DFT results

DFT (PBEsol) run on intermetallic Ta2V3Sn (P6_3/mmc), neutral H interstitial, periodic cell with 36 atoms finished: density of states within about 0.4 eV of the Fermi level = 1.024 states/eV per atom
DFT (PBEsol) run on intermetallic Y2RhNiAl, film with its surfaces parallel to the (100) planes, thickness ≈ 8 Å, indices referred to the ordered cell, Ga substituted for the outermost Al finished: density of states within about 0.2 eV of the Fermi level = 0.869 states/eV per atom
DFT (PBEsol) run on niobium vanadium oxide NbVO5 (Pnma), substitutional H impurity at the O site (site 3 of 4), sublattice concentration 1/20 (remark: doubtful) finished: net spin moment of the cell = 0.405 μB, largest spin moment on one atom = 0.048 μB
PET-MAD-S 1.6 (machine-learned potential) run on Si5CGe4 (Cm) finished: shear modulus (Hill average) = 61.15 GPa, Young's modulus (Hill average) = 150.2 GPa, Poisson's ratio (Hill average) = 0.228, Vickers hardness (empirical estimate) = 9.234 GPa, longitudinal speed of sound in a polycrystal = 6.662 km/s, transverse speed of sound in a polycrystal = 3.955 km/s
RS-DDH run on Zn8S3Se3Te2 (P3m1), neutral missing S atom (site 2 of 3), periodic cell with 48 atoms finished: theoretical widest gap near the Fermi level = 1.314 eV, theoretical gap between filled and empty levels = 1.314 eV
HSE06 hybrid DFT run on Ta2Mn (I4/mmm), (001) surface, 9.7 Å film finished: work function = 4.4 eV
r²SCAN+SOC run on magnesium lead fluoride MgPbF6 (R-3), (11-20) surface plane, slab thickness = 5.3 Å (remark: doubtful: it includes the strain energy of another functional's geometry) finished: surface energy = 0.6 J/m²
SCAN0 run on Ba3MnGe2O8 (P-3m1), neutral Mn-on-Ge antisite, periodic cell with 28 atoms finished: theoretical widest gap near the Fermi level = 1.890 eV, theoretical gap between filled and empty levels = 0.172 eV, net spin moment of the cell = 13 μB, largest spin moment on one atom = 4.608 μB
HSE06 hybrid DFT run on sodium indium oxide Na5InO4 (Pmmn), (001) surface plane, slab thickness = 10.9 Å finished: theoretical band gap = 2.4 eV
r²SCAN+D3(BJ)-ATM+SOC run on BiAsSe (Pnma), (110) surface plane, slab thickness = 7.0 Å finished: electron affinity = 4.5 eV
DFT (PBEsol) run on In8Ga4Sb5P7 (C2) finished: volume = 27 Å³ per atom
HSE06 hybrid DFT run on HfTiCo2Cu2Al2 (P-4m2) finished: density of states within about 0.4 eV of the Fermi level = 0.561 states/eV per atom
HSE06+D3 run on ScSbSeTe2 (C2/m) finished: mean spacing of the layers = 10.12 Å
OFR2 run on Sr3GeO (Imma) finished: formation energy = -1.5 eV per atom
r2SCAN meta-GGA run on rock-salt ZrC (Fm-3m), F substituting for C, 1 in 16 finished: substitution energy = -3.7 eV
evGW@r²SCAN run on chalcopyrite ZnSnAs2, substitutional Be impurity at the Zn site, sublattice concentration 1/8 finished: theoretical widest gap near the Fermi level = 0.772 eV, theoretical gap between filled and empty levels = 0.772 eV; vs experimental value: undoped ZnSnAs2 (I-42d): band gap = 0.59 eV (single crystal)